Calculated properties

## NiCoFeMn [P3m1, #156]
MACE-MPA-0 (machine-learned potential) results
min. optical phonon freq. at Γ (imag. as negative): 88.05 cm^-1

## bcc Mg
revPBE results
atomic volume: 23 Å^3/atom
measured: Mg (P63/mmc): volume = 23.24 Å³/atom (diffraction)

## SrLi$_{4}$Se$_{2}$Br$_{2}$ [P4/mmm, #123], fixed Li$_{4}$SrSe$_{2}$I$_{2}$ cell
PBEsol results
average nearest-neighbor distance: 2.689 angstrom
average distance from the Br site to its first coordination shell: 3.061 angstrom

## anti-K2NiF4-type Ca$_{4}$As$_{2}$O
PBEsol+D4+SOC results
atomic volume: 22 Å^3/atom

## AlB$_{3}$N$_{4}$ [Pmm2, #25], at 8 GPa
PBE+D3(BJ) results
remark: doubtful
m$_{h}$* (harmonic average over directions): 1.163 m0

## HfTi3O8 [C222], -1.2% uniaxial strain along [010]
GFN1-xTB (tight binding) results
atomic volume: 11 Å^3/atom

## In4TeSeS2 [P3m1, no. 156], biaxially strained by +3% in the (0001) plane
MACE-MPA-0+D3(BJ) (machine-learned potential) results
atomic volume: 31 Å^3/atom

## GaIn$_{3}$Se$_{3}$S [P3m1, #156], under biaxial strain of +3% in the (0001) plane, other dimensions fixed
PBE+D3(BJ) results
strain energy: 12.51 meV/atom
average in-plane normal stress (+ tensile, − compressive): 2.494 GPa

## ZrSi$_{3}$C$_{4}$ [P3m1, #156]
PBE results
formation energy from the elements: -0.1 eV per atom

## TiSi$_{3}$O$_{8}$ [P3m1, #156]
PBEsol results
atomic volume: 19 Å^3/atom

## AgInO [P-42m, #111]
LDA results
average DOS within approximately ±0.4 eV of the Fermi level: 0.215 states/eV per atom

## Cu$_{2}$AgPt [Pmm2, #25]
r²SCAN results
calculated E$_{g}$: 0.0 eV

## In$_{3}$Al$_{5}$P$_{2}$N$_{2}$Sb$_{4}$ [Cm, #8]
PET-OMat-S (machine-learned potential) results
remark: without LO-TO splitting
highest-frequency Γ mode without LO–TO splitting: 567 cm^-1

## BAlSb$_{2}$ [P-4m2, #115], uniaxial [110] strain of +1.2%
MACE-MPA-0 (machine-learned potential) results
atomic volume: 24 Å^3/atom

## ordered InP$_{0.5}$As$_{0.5}$ [P-4m2, #115]
PBE+rVV10L results
min. optical phonon freq. at Γ (imag. as negative): 55.99 cm^-1

## Ti$_{4}$CN$_{3}$ [Pmmm, #47]
MACE-MPA-0 (machine-learned potential) results
remark: without LO-TO splitting
highest-frequency Γ mode without LO–TO splitting: 668 cm^-1

## Ni3Cu3Sn2 [Pmm2], -1% biaxial strain in the (001) plane
TPSS results
calculated E$_{g}$: 0.0 eV

## HfZrTiN3 [C2/c]
MACE-MPA-0 (machine-learned potential) results
transverse sound velocity v$_{t}$ of the polycrystalline aggregate: 3.836 km s⁻¹
Debye temperature from elastic wave velocities: 567.9 K

## Pb$_{4}$C$_{3}$Ge [R3m, #160]
r²SCAN results
remark: doubtful: it includes the strain energy of another functional's geometry
formation energy from the elements: 1.2 eV per atom

## ordered ZnS$_{0.2}$Te$_{0.8}$ [R3m, #160]
r²SCAN results
length of lattice vector a: 4.230 angstrom
cell length c: 51.69 angstrom
ρ: 5.407 g/cm^3
average nearest-neighbor distance: 2.549 angstrom

## CoNiSi4 [R-3m], +1% uniaxial strain along [1-100]
r²SCAN results
average DOS within approximately ±0.4 eV of the Fermi level: 0.178 states/eV per atom

## Co$_{2}$FeMn [Imm2, #44], biaxial ε$_{∥}$ = -2.4%, (001) plane
PBEsol results
calculated E$_{g}$: 0.0 eV

## Co2PtNiP2 [P-62m]
PBE results
calculated E$_{g}$: 0.0 eV

## TaLi$_{2}$SbO$_{6}$ [R3, #146]
PBEsol results
m$_{h}$* (harmonic average over directions): 2.132 m0